Simulation summary

We ran r2SCAN+U on KVCl₃ (P1̄, no. 2) and found that its net magnetic moment μ is 0.0 Bohr magnetons per atom. When CsNbO₃ (caesium niobate) (P1̄, no. 2) is calculated with r²SCAN, the net magnetic moment μ is 0.0 Bohr magnetons per atom. When Lu₂IrGe₂ (C2/m, no. 12) is calculated with r²SCAN, the net magnetic moment μ is 0.0 Bohr magnetons per atom. We ran r²SCAN on CaTa₂O₄ (Pnnm, no. 58) and found that its net magnetic moment μ is 0.0 Bohr magnetons per atom. When (Se₃S₅)(Br₂)₂ (Cm, no. 8) is calculated with r2SCAN+D4, the net magnetic moment μ is 0.0 Bohr magnetons per atom. When Cu₂MnFeS₄ (P4̄2₁m, no. 113) is calculated with r²SCAN, the net magnetic moment μ is 0.1 Bohr magnetons per atom. We ran r²SCAN on CsPbPS₄ (Pnma, no. 62) and found that its net magnetic moment μ is 0.0 Bohr magnetons per atom. We ran r2SCAN+rVV10 on MnI₂ (manganese diiodide) (R3̄m, no. 166) and found that its net magnetic moment μ is 0.0 Bohr magnetons per atom. We ran r2SCAN+U on MnCr₂O₆ (P2₁/c, no. 14) and found that its net magnetic moment μ is 0.8 Bohr magnetons per atom. We ran r2SCAN+rVV10 on Cs2Au2ICl5 (I4mm) and found that its net magnetic moment μ is 0.0 Bohr magnetons per atom. We ran r2SCAN+U on MnHfF₆ (Cmcm, no. 63) (remark: the magnetic order is undecided) and found that its net magnetic moment μ is 0.0 Bohr magnetons per atom. We ran r2SCAN+U on In₂V₂O₇ (C2, no. 5) and found that its net magnetic moment μ is 0.2 Bohr magnetons per atom. When Sc₃Ni₂AgAl₃ (P6̄2m, no. 189) is calculated with r²SCAN, the net magnetic moment μ is 0.0 Bohr magnetons per atom. We ran r2SCAN+D4 on Bi2O2S (R-3) and found that its net magnetic moment μ is 0.0 Bohr magnetons per atom. We ran r2SCAN+U on NaFe2F6 (P-31c) (remark: the magnetic order is undecided) and found that its net magnetic moment μ is 0.0 Bohr magnetons per atom. When Li₉V₁₅O₃₂ (P1̄, no. 2) is calculated with r2SCAN+U (remark: the magnetic order is undecided), the net magnetic moment μ is 0.2 Bohr magnetons per atom. We ran r²SCAN on CsYZn₂Po₄ (P3̄m1, no. 164) and found that its net magnetic moment μ is 0.0 Bohr magnetons per atom. We ran GGA-PBE on YCl₃ (yttrium(III) chloride) (C2/m, no. 12) and found that its net magnetic moment μ is 0.0 Bohr magnetons per atom. When Rb₂USe₄ (I4/mmm, no. 139) is calculated with r2SCAN+rVV10, the net magnetic moment μ is 0.0 Bohr magnetons per atom. When Zr₂VRe₃ (P6₃/mmc, no. 194) is calculated with r²SCAN, the net magnetic moment μ is 0.0 Bohr magnetons per atom. We ran r²SCAN on Eu₂AsI (R3̄m, no. 166) and found that its net magnetic moment μ is 3.5 Bohr magnetons per atom. When CsCu2Cl3 (Cmcm) is calculated with HSE06, the net magnetic moment μ is 0.0 Bohr magnetons per atom. When Lu₂Sc₅Cr₃N₁₀ (C2, no. 5) is calculated with HSE06+D3, the net magnetic moment μ is 0.0 Bohr magnetons per atom. We ran r2SCAN+U on NaCr2Cl6 (P1) and found that its net magnetic moment μ is 0.8 Bohr magnetons per atom. We ran r2SCAN+rVV10 on Li₅Fe₃S₇ (R3, no. 146) and found that its net magnetic moment μ is 0.0 Bohr magnetons per atom. When PaPtSi (I4₁md, no. 109) is calculated with r²SCAN, the net magnetic moment μ is 0.1 Bohr magnetons per atom. We ran r²SCAN on ScPdAl (Pnma, no. 62) and found that its net magnetic moment μ is 0.0 Bohr magnetons per atom. We ran r2SCAN+U on OsVF₈ (P1̄, no. 2) (remark: the magnetic order is undecided) and found that its net magnetic moment μ is 0.0 Bohr magnetons per atom. We ran r2SCAN+rVV10 on CrAsO₃ (chromium(III) arsenite) (R3̄, no. 148) and found that its net magnetic moment μ is 0.0 Bohr magnetons per atom. When K₃Ag₂O₄ (C2/m, no. 12) is calculated with HSE06, the net magnetic moment μ is 0.0 Bohr magnetons per atom. When Mn₅SiB₂ (I4/mcm, no. 140) is calculated with r²SCAN, the net magnetic moment μ is 1.2 Bohr magnetons per atom. Experiment gives Mn5SiB2 (I4/mcm) a saturation moment per atom of 0.7662 μB (polycrystal, 5 K, SQUID magnetometry). We ran r²SCAN on U₅BN₄ (I4/m, no. 87) (remark: the magnetic order is undecided) and found that its net magnetic moment μ is 0.0 Bohr magnetons per atom.